DFT results

magnesium mercury zinc selenide (MgHgZn2Se4) (space group I-42m) was studied in Boltzmann equation in r2SCAN+rVV10, where its fraction of the phonon thermal conductivity carried by interband tunneling at 300 K (r2SCAN BTE) equals 4.36 %, its lattice thermal conductivity anisotropy κ_max/κ_min at 300 K (dispersion-corrected r2SCAN) equals 1.29, its lattice thermal conductivity along the least conductive direction at 300 K (dispersion-corrected r2SCAN) equals 2.04 W/(m K), its r2SCAN+vdW average phonon linewidth-to-frequency ratio at 300 K equals 2.3 % and its isotropic average of the lattice thermal conductivity tensor at 300 K (Boltzmann transport, r2SCAN meta-GGA) equals 2.43 W/(m K). Sc2Zr3N4 (space group P-3m1) was studied in r²SCAN, where its plasma frequency anisotropy ωp,mid/ωp,max along the principal axes equals 1, its solar-weighted absorptance of a planar surface equals 49 %, its visible light transmission (VLT) at 200 nm film thickness equals 0.00 %, its −ε1/ε2 at 555 nm equals 0.04, its reflectance at 555 nm equals 36 % and its difference in %R between polarizations (λ = 555 nm) equals 19 points. Within r²SCAN, CdCu2S3SeSn (space group Cm) (temperature: 300) is found to have a lattice thermal conductivity along the c axis at 300 K (BTE, r2SCAN) of 5.23 W/(m K). copper aluminum telluride (CuAlTe2) (space group I-42d) was studied in AMSET without the carriers' screening of phonons (r2SCAN's bands fitted to HSE06's, with spin-orbit coupling), where its hole mobility at 600 K (AMSET) equals 74 cm²/(V s), its p-type PF_max (AMSET, 600 K) equals 24.6 μW/(cm K²), its p-type Seebeck coefficient S (10¹⁹ cm⁻³, 600 K, AMSET) equals 372 μV/K, its p-type zT_max at 600 K for an assumed κ_lat equals 0.84, its hole mobility μh at 600 K along the second-highest-mobility axis (AMSET) equals 72 cm²/(V s) and its polar optical phonon scattering rate of holes in the pure crystal at 600 K equals 41.0 per ps. AsSc4Se3 (space group R-3m) was studied in r²SCAN, where its calculated bandgap equals 0.00 eV. Within r2SCAN+U, B2NiO6Sn (space group R-3) is found to have a Λ50 (r2SCAN+U phonon BTE, 300 K) of 66.3 nm and a Γ_4ph/Γ_total of heat-carrying phonons at 300 K (r2SCAN+U, BTE) of 3.3 %. cadmium titanium oxide (CdTi2O5) (space group Cmcm) was studied in r²SCAN, where its static dielectric constant κ equals 10.2. Within phonons alone in r2SCAN, at 300 K, molybdenum aluminum silicide (Mo3Al2Si4) (space group C222) is found to have a r2SCAN electron mean free path at 300 K of 5.2 nm. lutetium indium oxide (LuInO3) (space group Ibca) was studied in r²SCAN, where its V/N equals 13.5 A^3/atom. As measured, AsZn (Pbca) has a thermal conductivity of 2 W/(m K) (295 K, total conductivity measured at 2-400 K). Within Boltzmann equation in r2SCAN+rVV10, orthorhombic AsZn is found to have a fraction of the phonon thermal conductivity carried by interband tunneling at 300 K (r2SCAN BTE) of 5.97 %, a ratio of largest to smallest principal lattice thermal conductivity at 300 K from the phonon Boltzmann equation at the r²SCAN level of 1.21, a lowest directional κL at 300 K (r2SCAN, phonon BTE) of 3.12 W/(m K), a mean phonon Γ/ω at 300 K (r2SCAN BTE) of 3.61 % and an isotropically averaged lattice contribution to the thermal conductivity at 300 K (vdW-corrected r2SCAN) of 3.51 W/(m K). Within rev-vdW-DF2, indium hafnium sulfide (In2HfS3) (space group P21/m) is found to have a V/N of 24.5 A^3/atom. Within r²SCAN, corundum-type O3Ti2 (space group R-3c) (wavelength: 1240, thickness: 10) is found to have a solar-weighted absorptance of a planar surface of 48 %, a visible light transmission (VLT) at 10 nm film thickness of 53 %, a hyperbolic bandwidth of 0.49 eV and a difference in %R between polarizations (λ = 1240 nm) of 8 points.